Simulation summary

CrWN2 in P63/mmc
functional: DFT (PBEsol)
remark: doubtful
ΔEf: -0.6 eV atom⁻¹

orthorhombic FePtNi6 in Pmm2, -1% isotropic strain within the (001) plane
functional: DFT (PBEsol)
magnetization M: 0.9 μB/atom

orthorhombic TaW5 in Cmmm
functional: SCAN
D(E) averaged from about 0.2 eV below to about 0.2 eV above EF: 0.369 states/eV per atom

PbBi in P4/mmm, -3% biaxial strain in the (110) plane, other dimensions held
functional: DFT (PBE)
remark: doubtful: the k-mesh, or the interpolation on it, may be too coarse
average nearest-neighbor distance: 3.482 Å
min. Pb–1NN distance: 3.482 Å
distance from lead to the furthest atom in its first coordination sphere: 3.541 Å

cubic niobium in Im-3m
functional: DFT (PBEsol)
D(E) averaged from about 0.2 eV below to about 0.2 eV above EF: 1.495 states/eV per atom
average electron speed at the Fermi level: 5.671 10⁵ m/s
modulus of rigidity (Hill average): 28.86 GPa
Hill-averaged Young's modulus: 82.34 GPa
elastic constant C11: 264.3 GPa
elastic constant C12: 148.1 GPa
experimental value: shear modulus = 37.7 GPa, Young's modulus = 104.9 GPa (bcc), C11 = 246 GPa (cubic, single crystal, 298 K), C12 = 134.7 GPa (bcc, single crystal)

Hf3ZrS8 in P2/m, on the lattice of Hf3TiS8
functional: DFT (LDA)
computed band gap Eg: 0.4 eV

Pb2AlBiO6 in Fm-3m, at 4 GPa
functional: DFT (PBEsol)
cell length a: 7.922 Å
crystal density: 9.970 g/cm³
average nearest-neighbor distance: 2.091 Å

cubic SrSnO3 in Pm-3m
functional: DFT (r2SCAN)
computed band gap Eg: 1.7 eV
experimental value: SrSnO3 (Pnma): optical gap = 3.88 eV (298 K, direct allowed, undoped sample, UV-visible absorption)

SiO2 in I4/mmm, at 9 GPa
functional: DFT (PBE)
effective mass of electrons: 0.63 m_e
experimental value: SiO2 (amorphous): electron mass = 0.5 m_e (film, tunnelling effective mass, thermally grown thin oxide, Fowler-Nordheim tunnelling)

YGaAl2N4 in P3m1, on the lattice of InGaAl2N4
functional: revPBE
effective mass of electrons: 0.26 m_e

tetragonal B2NP in P-4m2
functional: DFT (PBEsol)
hole eff. mass (directional harmonic avg.): 0.264 m_e
modulus of rigidity (Hill average): 213.2 GPa
Hill-averaged Young's modulus: 487.4 GPa
elastic constant C11: 509.3 GPa
elastic constant C12: 37.79 GPa

monoclinic Ga8P3As3Sb2 in Pm, shear strain of +1.8% between the [001] and [010] directions
functional: PBE0@PBE
remark: doubtful: a single step from semilocal orbitals may not be sound here
computed band gap Eg: 1.5 eV

monoclinic HfRuN in Pm
functional: DFT (PBEsol)
D(E) averaged from about 0.4 eV below to about 0.4 eV above EF: 0.574 states/eV per atom

anti-Ruddlesden-Popper Ca4Sb2O in I4/mmm
functional: DFT (PBE)
computed band gap Eg: 0.9 eV

rhombohedral strontium titanate in R3m
functional: PET-MAD-S 1.6+D3(BJ) (machine-learned potential)
remark: without LO-TO splitting
highest phonon wavenumber at q = 0 (without LO–TO splitting): 535 cm^-1
experimental value: SrTiO3 (cubic perovskite, Pm-3m): highest zone-centre phonon = 546 cm⁻¹ (earlier experimental reports)

matlockite-type SrFCl in P4/nmm, uniaxial [100] strain of +3%, laterally clamped
functional: DFT (PBEsol)
average nearest-neighbor distance: 2.672 Å
min. Cl–1NN distance: 3.073 Å
distance from chlorine to the furthest atom in its first coordination sphere: 3.553 Å